First-principles data

With DFT-PBEsol, we obtain for Zn₂K₂O₃ (No. 14) a mass density of 4.120 g/cc, an average nearest-neighbor distance of 2.135 Å, a lattice parameter a of 5.855 Å, a b of 6.153 Å, a unit-cell parameter c of 6.333 Å and a cell angle beta (conventional cell) of 114.8 degrees. With DFT-PBE, we obtain for a neutral antimony antisite on the indium site (SbIn) (site 1 of 2) in GaIn₂Sb₃ (No. 156) (periodic cell with 24 atoms) an average DOS within approximately ±0.4 eV of the Fermi level of 0.153 states/eV per atom. Calculations on Se substituting for N in FeN (I-4m2) (under +2.4% of biaxial strain in the (001) plane, 12.5% Se) with DFT-PBEsol yield a lattice parameter a of 3.032 Å, a unit-cell parameter c of 4.341 Å, a mean dopant-site bond length (CN = 4) of 2.239 Å and an atomic volume change ΔΩ/Ω0 of 7.296 %. With DFT (r2SCAN), we obtain for a (112̄0) slab of Zn₄SSe₃ (No. 160) (thickness t = 7.9 Å) (remark: doubtful: it includes the strain energy of another functional's geometry) a γ_surf of 0.43 J m-2. Calculations on a (100) slab of Ga₃Co (No. 136) (thickness t = 6.3 Å) with DFT (LDA) (remark: doubtful: it includes the strain energy of another functional's geometry) yield a γ_surf of 1.79 J m-2. Calculations on the (100) surface of ZrNiGe2 (Pmn21) (7.8 Å film) with DFT-PBEsol yield an average nearest-neighbor distance of 2.474 Å, a z_max − z_min of the slab's atomic positions of 6.148 Å and a shortest interatomic contact of 2.323 Å. With PET-OMat-S (machine-learned potential), we obtain for Pt2GeSi (Pmn21) a volume of 16.1 Å^3/atom. With PBE+D3(BJ), we obtain for MoTaSe₄ (No. 8) a formation energy from the elements of -0.74 eV atom⁻¹. Calculations on ZnHgSeTe (No. 160) with DFT-PBEsol yield a lattice parameter a of 4.286 Å and a unit-cell parameter c of 21.39 Å. Calculations on the (11-20) surface of Sn3Ge (P3m1) (9.1 Å film, hydrogen-capped) with DFT-PBE yield a γ (relative to bulk and molecular H₂) of 0.397 J m-2. With PW91, we obtain for a (112̄0) slab of Zn₅S₄Se (No. 160) (thickness t = 3.9 Å) an ionization potential (IP) of 6.22 eV. Calculations on Mo₂SSe₃ (No. 31) with PBE+D3(BJ) yield a lattice parameter a of 3.243 Å, a b of 5.613 Å and a unit-cell parameter c of 12.57 Å. With PBE+D3(BJ), we obtain for a neutral gallium antisite on the selenium site (GaSe) (site 2 of 3) in Ga₄Se₃S (No. 160) (periodic cell with 32 atoms) (remark: doubtful: the moment doesn't fit the electron count, so bands are partly filled on this k-mesh) a calculated gap between the highest occupied and lowest unoccupied levels of 0.000 eV. With DFT-PBE, we obtain for a (110) slab of double perovskite OsCaBa₂O₆ (thickness t = 9.0 Å) a γ_surf of 0.88 J m-2. Calculations on a (110) slab of VTiSi₄ (No. 22) (thickness t = 4.1 Å) with DFT-PBE yield a γ_surf of 1.85 J m-2. With MACE-MPA-0 (machine-learned potential), we obtain for hexagonal GeO₂ a volume of 14.4 Å^3/atom. When it is measured, the volume is 13.53 Å³/atom (diffraction). Calculations on a (110) slab of Pb₅S₄Te (No. 87) (thickness t = 20.1 Å) with HSE06@PBE yield a calculated VBM–CBM gap of 1.03 eV. With DFT (r2SCAN), we obtain for a neutral vacancy on the carbon sublattice (VC) (site 3 of 4) in MoSi₃C₄ (No. 156) (periodic cell with 32 atoms) an average DOS within approximately ±0.4 eV of the Fermi level of 0.327 states/eV per atom. With DFT-PBEsol, we obtain for a neutral vacancy on the aluminum sublattice (VAl) in Cu2Sb-type AlMnGe (periodic cell with 24 atoms) an average DOS within approximately ±0.4 eV of the Fermi level of 0.461 states/eV per atom, a spin polarisation of the electronic states near the Fermi level of -17.19 %, a total spin moment ms of the cell of 14.78 μB and a maximum spin magnetic moment on a single atom of 1.911 μB. Calculations on a neutral tin antisite on the germanium site (SnGe) in Sn₂GeSi (No. 115) (32-atom supercell at +0.5% equibiaxial strain parallel to (001), pure elements as reservoirs) with DFT (r2SCAN) (remark: doubtful: it includes the strain energy of another functional's geometry) yield a defect formation enthalpy ΔHf of 0.19 eV. Calculations on a free-standing 2D crystal of Sn₃HfS₆Se₂ with DFT (r2SCAN) yield an electron affinity (EA) of 5.76 eV. With DFT (r2SCAN), we obtain for HfGeSnSiO₈ (No. 119) a volume of 11.1 Å^3/atom. With DFT-PBEsol, we obtain for Al₄P₃N (No. 215) a directional harmonic mean hole mass ⟨1/mh*⟩⁻¹ of 0.398 m_0, a Hill shear modulus of 54.90 GPa, an isotropic Young's modulus in the Voigt–Reuss–Hill (VRH) scheme of 140.1 GPa, a highest zone-center phonon frequency of the computed cell of 517.2 cm⁻¹, a formation energy referenced to the F4̄3m phases of AlN and AlP of 168.6 meV per atom and a VRH Poisson's ratio of 0.276. With DFT (r2SCAN), we obtain for a neutral Co-on-Mg antisite (next to 4 Co and 8 Ni) in Mg2Co3Ni3C2 (P-4m2) (40-atom cell, from the pure elements) (remark: doubtful: it includes the strain energy of another functional's geometry) a defect formation enthalpy ΔHf of 0.30 eV. Calculations on a (112̄0) slab of GeS (No. 160) (thickness t = 15.0 Å) with DFT-PBEsol (remark: doubtful: the cells may differ in a second way, such as a distortion that only some of them made, so their differences needn't come from the stated change) yield a calculated min. direct gap of 0.729 eV. As measured, bulk GeS (Pnma) has a smallest direct gap of 1.7 eV (single crystal, 20 K, photoreflectance). Calculations on a (112̄0) slab of Al₂Tl₂AuCo (No. 166) (thickness t = 8.4 Å) with DFT-PBEsol yield an average DOS within approximately ±0.2 eV of the Fermi level of 0.634 states/eV per atom. Calculations on a (010) slab of InScYN₃ (No. 44) (thickness t = 7.0 Å) with DFT-PBEsol yield an electron affinity (EA) of 2.77 eV. Calculations on a free-standing 2D crystal of ZnGeSb₂ (No. 115) (1-layer-thick film) with rev-vdW-DF2 yield a WF of 4.50 eV. Calculations on phosphorus substituting for sulfur (P_S) (next to 3 V) in VWS₂Se₂ (No. 156) (25% P doping) with rev-vdW-DF2 yield an average DOS within approximately ±0.4 eV of the Fermi level of 0.361 states/eV per atom, a spin polarisation of the electronic states near the Fermi level of -8.84 %, a total spin moment ms of the cell of 0.758 μB and a maximum spin magnetic moment on a single atom of 0.711 μB. Calculations on WNbSe₄ (No. 187) with r²SCAN+rVV10 yield an average DOS within approximately ±0.4 eV of the Fermi level of 0.377 states/eV per atom. Calculations on AlScN₂ (No. 115) with B3LYP (remark: doubtful: it includes the strain energy of another functional's geometry) yield a formation energy referenced to the F4̄3m phases of AlN and ScN of 115.8 meV per atom. With DFT-PBEsol, we obtain for a (110) slab of SnAgNi₂ (No. 225) (thickness t = 8.6 Å) a γ_surf of 1.25 J m-2.